Computed values

1. 2H-barium nickelate, biaxially strained by +3% in the (0001) plane, cell otherwise fixed: rev-vdW-DF2 theoretical band gap 1.23 eV
2. Na$_3$Ag$_3$Sb$_2$ in R$\bar{3}$m: r2SCAN0 theoretical band gap 1.61 eV
3. WC in Fm-3m, on the lattice of TiC: HSE06 theoretical band gap 0.00 eV [lab value: unstrained WC (cubic, Fm-3m): band gap = 0 eV (a metal, no gap)]
4. In$_5$Ga$_2$P$_5$As$_2$ in R3m, at 3 GPa: GW (G0W0@PBE) theoretical band gap 1.03 eV
5. Cd$_2$GeTe$_4$ in I$\bar{4}$: r²SCAN theoretical band gap 0.91 eV
6. Ba$_2$ZnAl$_7$ in P$\bar{4}$m2: LDA theoretical band gap 0.00 eV
7. Rb2LiScF6 in Fm-3m: TPSS theoretical band gap 7.31 eV
8. GaAl$_2$P$_2$Sb in I$\bar{4}$m2, at 2 GPa: DD-RSH-CAM theoretical band gap 1.55 eV
9. GaAl$_2$N$_3$ in Immm: HSE06 theoretical band gap 4.12 eV [lab value: GaAl2N3 (alloy, P63mc): band gap = 4.87 eV (film, optical transmittance and reflectance)]
10. CsRb$_2$LaI$_6$ in R3: HSE06 theoretical band gap 4.79 eV
11. CsNa$_2$BiBr$_6$ in R3: MN15-L theoretical band gap 3.99 eV
12. HfS$_2$ in R$\bar{3}$m, at 0.5 GPa: GW (G0W0@r2SCAN) theoretical band gap 2.10 eV [lab value: HfS2 (phase not stated) at ambient pressure: band gap = 2.0 eV (bulk)]
13. RbIrS$_2$ in R$\bar{3}$m: HSEsol theoretical band gap 0.00 eV
14. Ge$_3$S$_2$Se$_2$Te$_2$ in P3m1: vdW-DF-cx theoretical band gap 0.00 eV
15. NiAs-type PtSn, under biaxial strain of -1.5% in the (0001) plane: HISS theoretical band gap 0.00 eV [lab value: unstrained PtSn (B8_1, P63/mmc): band gap = 0 eV (a metal, no gap)]
16. Ag$_2$HgSe$_4$ in I4$_1$/a: HSE12 theoretical band gap 0.58 eV
17. InGa5Te3Se3 in Cm, +2% uniaxial strain along [010]: HSE06+D3(BJ) theoretical band gap 1.42 eV
18. CaYSb in P4/nmm, in the CaScSb lattice: HSE12s theoretical band gap 0.00 eV
19. GaAlAsSb in R3m: HSE06 theoretical band gap 0.18 eV
20. ScSbNi$_2$O$_6$ in R3, under biaxial strain of -0.5% in the (11$\bar{2}$0) plane: r2SCAN+rVV10 (remark: not the ground state) theoretical band gap 2.35 eV
21. V$_2$SiSb$_3$ in P$\bar{4}$m2, in the Ti$_2$SiSb$_3$ lattice: HISS+SOC theoretical band gap 0.00 eV
22. PdCuIn$_4$ in I422: LDA theoretical band gap 0.00 eV
23. Mg$_2$LaHgP$_3$ in P6$_3$/mmc, uniaxially strained by +2.4% along [11$\bar{2}$0]: optPBE-vdW theoretical band gap 0.00 eV
24. RhSn2 in I4/mcm, on the lattice of CoSn2: GGA-PBEsol theoretical band gap 0.00 eV [lab value: unstrained RhSn2 (C16, I4/mcm): band gap = 0 eV (a metal, no gap)]